First-principles data

DFT-r2SCAN predicts that Pt₂Si₃ in P6₃/mmc, hexagonal (no spin) has an energy of formation of -0.54 eV/atom. r²SCAN+U predicts that Ti6VTc3O20 in I41md has a lead of the best altermagnetic order over the best other of -2.7 meV per magnetic atom. DFT-PBEsol gives V₃CS₂ in R-3m, rhombohedral a volume of 11.5 Å³/atom. DFT-PBEsol predicts that a (011)-oriented surface of Na₂FeN₂ in Ibam, orthorhombic (remark: perhaps lowered by a distortion) has a surface energy of 0.45 J/m2. DFT-r2SCAN predicts that ordered W₀.₅Mo₀.₅N₂ in Imm2, orthorhombic has a density of 9.80 g/cm³ and a cohesive energy of 5.84 eV/atom. DFT-r2SCAN gives K₂LiSb₃O₉ in C2/c, monoclinic a density of 4.65 g/cm³, an energy above competing phases of 62 meV/atom and a cohesive energy of 4.15 eV/atom. DFT-r2SCAN predicts that a (010)-oriented surface of Ti₄GaB₆ in Cmmm, orthorhombic has a work function of 4.04 eV. r²SCAN+rVV10 gives HgCd4Te5 in R3m an energy of formation of -0.44 eV/atom. DFT-r2SCAN predicts that FeAl₂Ge in P6₃/mmc, hexagonal (remark: the magnetic order is undecided) has a net moment of 0.03 μB/atom. DFT-HSE06 predicts that ordered Zr₀.₅Ti₀.₅O₂ in C2/m, monoclinic has a calculated least direct gap of 5.02 eV. As measured, Zr0.5Ti0.5O2 (alloy, Pbcn) has a band gap of 3.65 eV (diffuse reflectance at room temperature). DFT-r2SCAN predicts that Na₄WSe₄S in P2₁, monoclinic has a volume of 28.8 Å³/atom. DFT-r2SCAN gives Ca₂CuIn in Pnma, orthorhombic a net moment of 0.00 μB/atom.